When triclinic C8H7NO4S (space group P-1) is calculated with r2SCAN+rVV10 shifted to the HSE06 gap, the zero-frequency electronic refractive index is 1.95, the high-frequency dielectric constant is 3.80, the n at 589 nm is 2.15, the zero-frequency electronic birefringence Δn(0) is 0.775, the optical anisotropy Δn (589 nm) is 1.176 and the threshold energy for direct absorption of 1 per micrometer is 2.70 eV. When orthorhombic MnSrO3 (space group C222_1) is calculated with r2SCAN+U shifted to the HSE06 gap, the zero-frequency electronic refractive index is 2.28, the high-frequency dielectric constant is 5.22, the n at 589 nm is 2.40, the zero-frequency electronic birefringence Δn(0) is 0.134, the optical anisotropy Δn (589 nm) is 0.163 and the Abbe coefficient is 14. In experiments on MnSrO3 (cubic perovskite, Pm-3m), the electronic permittivity is 7.6 (ceramic, 300 K, infrared reflectivity above the phonon frequencies). When Ti2Ce2O7 pyrochlore is calculated with r2SCAN+U shifted to the HSE06 gap, the zero-frequency electronic refractive index is 2.21, the high-frequency dielectric constant is 4.90, the n at 589 nm is 2.33, the threshold energy for direct absorption of 1 per micrometer is 2.43 eV, the theoretical absorption onset energy minus bandgap is 0.16 eV and the threshold energy for direct absorption of 10 per micrometer is 2.78 eV. We ran r2SCAN shifted to the HSE06 gap on trigonal PtMgTeO6 (space group P-31c) and found that its zero-frequency electronic refractive index is 2.11, its high-frequency dielectric constant is 4.44, its n at 589 nm is 2.16, its zero-frequency electronic birefringence Δn(0) is 0.212, its optical anisotropy Δn (589 nm) is 0.235 and its Abbe coefficient is 28. When thortveitite-type Yb2Si2O7 is calculated with r2SCAN shifted to the HSE06 gap, the zero-frequency electronic refractive index is 1.67, the high-frequency dielectric constant is 2.78, the n at 589 nm is 1.68, the zero-frequency electronic birefringence Δn(0) is 0.042, the optical anisotropy Δn (589 nm) is 0.044 and the Abbe coefficient is 71. In the lab, it shows a refractive index of 1.723 (keiviite-(Yb), thortveitite type, single crystal, at 589 nm, least principal value, natural mineral, some Y substitution). We ran r2SCAN shifted to the HSE06 gap on half-Heusler BiRhHf and found that its zero-frequency electronic refractive index is 4.17, its high-frequency dielectric constant is 17.4, its n at 589 nm is 4.69, its threshold energy for direct absorption of 1 per micrometer is 0.79 eV, its theoretical absorption onset energy minus bandgap is 0.04 eV and its threshold energy for direct absorption of 10 per micrometer is 1.78 eV. We ran r2SCAN+rVV10 shifted to the HSE06 gap on cubic MgBi2S4 (space group Fd-3m) and found that its zero-frequency electronic refractive index is 2.89, its high-frequency dielectric constant is 8.33, its n at 589 nm is 3.20, its threshold energy for direct absorption of 1 per micrometer is 2.88 eV, its theoretical absorption onset energy minus bandgap is 0.60 eV and its threshold energy for direct absorption of 10 per micrometer is 3.12 eV. We ran r2SCAN shifted to the HSE06 gap on monoclinic Be2CeBa2P4 (space group C2/m) and found that its zero-frequency electronic refractive index is 3.29, its high-frequency dielectric constant is 10.8, its n at 589 nm is 3.39, its zero-frequency electronic birefringence Δn(0) is 0.307, its optical anisotropy Δn (589 nm) is 0.448 and its threshold energy for direct absorption of 1 per micrometer is 1.46 eV. We ran r2SCAN+rVV10 shifted to the HSE06 gap on rhombohedral ErCsSe2 (space group R-3m) and found that its zero-frequency electronic refractive index is 2.29, its high-frequency dielectric constant is 5.23, its n at 589 nm is 2.43, its zero-frequency electronic birefringence Δn(0) is 0.062, its optical anisotropy Δn (589 nm) is 0.087 and its Abbe coefficient is 11. We ran r2SCAN shifted to the HSE06 gap on PmSm4N5 (space group I4) and found that its zero-frequency electronic refractive index is 3.50, its high-frequency dielectric constant is 12.3, its n at 589 nm is 2.76, its zero-frequency electronic birefringence Δn(0) is 0.119, its optical anisotropy Δn (589 nm) is 0.033 and its threshold energy for direct absorption of 1 per micrometer is 0.86 eV. We ran r2SCAN+rVV10 shifted to the HSE06 gap on monoclinic In2BaP2 (space group P2_1/c) and found that its zero-frequency electronic refractive index is 3.26, its high-frequency dielectric constant is 10.6, its n at 589 nm is 4.22, its zero-frequency electronic birefringence Δn(0) is 0.145, its optical anisotropy Δn (589 nm) is 0.473 and its threshold energy for direct absorption of 1 per micrometer is 1.95 eV. We ran r2SCAN+U shifted to the HSE06 gap on TiGeF6 (space group Fm-3m) and found that its zero-frequency electronic refractive index is 1.63, its high-frequency dielectric constant is 2.65, its n at 589 nm is 1.66, its Abbe coefficient is 26, its threshold energy for direct absorption of 1 per micrometer is 4.31 eV and its theoretical absorption onset energy minus bandgap is 0.24 eV. When monoclinic C15H15BF4N2 (space group P2_1) is calculated with r2SCAN+rVV10 shifted to the HSE06 gap, the zero-frequency electronic refractive index is 1.80, the high-frequency dielectric constant is 3.23, the n at 589 nm is 1.87, the zero-frequency electronic birefringence Δn(0) is 0.256, the optical anisotropy Δn (589 nm) is 0.310 and the Abbe coefficient is 13. When tetragonal CeLaO2I2 (space group P4mm) is calculated with r2SCAN+rVV10 shifted to the HSE06 gap, the zero-frequency electronic refractive index is 1.96, the high-frequency dielectric constant is 3.86, the n at 589 nm is 2.00, the zero-frequency electronic birefringence Δn(0) is 0.074, the optical anisotropy Δn (589 nm) is 0.079 and the Abbe coefficient is 44. When tetragonal Mn3O4 (space group I4_1/amd) is calculated with r2SCAN+U shifted to the HSE06 gap, the zero-frequency electronic refractive index is 2.16, the high-frequency dielectric constant is 4.65, the n at 589 nm is 2.27, the zero-frequency electronic birefringence Δn(0) is 0.323, the optical anisotropy Δn (589 nm) is 0.365 and the Abbe coefficient is 11. Experiment gives Mn3O4 (I41/amd) a refractive index of 2.45 (hausmannite) and a size of the birefringence of 0.31 (hausmannite, at 589 nm, uniaxial negative). We ran r2SCAN+rVV10 shifted to the HSE06 gap on monoclinic UOIBr (space group Pc) and found that its zero-frequency electronic refractive index is 2.37, its high-frequency dielectric constant is 5.64, its n at 589 nm is 2.82, its zero-frequency electronic birefringence Δn(0) is 0.202, its optical anisotropy Δn (589 nm) is 0.722 and its threshold energy for direct absorption of 1 per micrometer is 1.83 eV. When rhombohedral RuAlSr2O6 (space group R-3m) is calculated with r2SCAN shifted to the HSE06 gap, the zero-frequency electronic refractive index is 2.25, the high-frequency dielectric constant is 5.08, the n at 589 nm is 2.45, the zero-frequency electronic birefringence Δn(0) is 0.122, the optical anisotropy Δn (589 nm) is 0.209 and the threshold energy for direct absorption of 1 per micrometer is 2.74 eV. We ran r2SCAN+rVV10 shifted to the HSE06 gap on tetragonal BiBa4SbO (space group I4mm) and found that its zero-frequency electronic refractive index is 2.90, its high-frequency dielectric constant is 8.38, its n at 589 nm is 3.53, its zero-frequency electronic birefringence Δn(0) is 0.055, its optical anisotropy Δn (589 nm) is 0.479 and its threshold energy for direct absorption of 1 per micrometer is 1.15 eV. We ran r2SCAN+rVV10 shifted to the HSE06 gap on triclinic In2MnSeS3 (space group P1) and found that its zero-frequency electronic refractive index is 2.40, its high-frequency dielectric constant is 5.75, its n at 589 nm is 2.58, its zero-frequency electronic birefringence Δn(0) is 0.041, its optical anisotropy Δn (589 nm) is 0.058 and its threshold energy for direct absorption of 1 per micrometer is 2.50 eV. When trigonal CdYNaF6 (space group P3) is calculated with r2SCAN shifted to the HSE06 gap, the zero-frequency electronic refractive index is 1.54, the high-frequency dielectric constant is 2.37, the n at 589 nm is 1.55, the zero-frequency electronic birefringence Δn(0) is 0.012, the optical anisotropy Δn (589 nm) is 0.012 and the Abbe coefficient is 89. We ran r2SCAN shifted to the HSE06 gap on monoclinic Be2AgNaF6 (space group C2/c) and found that its zero-frequency electronic refractive index is 1.43, its high-frequency dielectric constant is 2.04, its n at 589 nm is 1.44, its zero-frequency electronic birefringence Δn(0) is 0.004, its optical anisotropy Δn (589 nm) is 0.004 and its Abbe coefficient is 94. We ran r2SCAN shifted to the HSE06 gap on tetragonal BiTlRb2O4 (space group I-4) and found that its zero-frequency electronic refractive index is 2.14, its high-frequency dielectric constant is 4.58, its n at 589 nm is 2.62, its zero-frequency electronic birefringence Δn(0) is 0.115, its optical anisotropy Δn (589 nm) is 0.130 and its threshold energy for direct absorption of 1 per micrometer is 2.37 eV. We ran r2SCAN+rVV10 shifted to the HSE06 gap on triclinic CsPO2S (space group P-1) and found that its zero-frequency electronic refractive index is 1.73, its high-frequency dielectric constant is 2.98, its n at 589 nm is 1.75, its zero-frequency electronic birefringence Δn(0) is 0.071, its optical anisotropy Δn (589 nm) is 0.078 and its Abbe coefficient is 40. When triclinic MnF6 (space group P-1) is calculated with r2SCAN+U+rVV10 shifted to the HSE06 gap, the zero-frequency electronic refractive index is 2.12, the high-frequency dielectric constant is 4.50, the n at 589 nm is 2.65, the zero-frequency electronic birefringence Δn(0) is 0.627, the optical anisotropy Δn (589 nm) is 1.219 and the threshold energy for direct absorption of 1 per micrometer is 2.22 eV.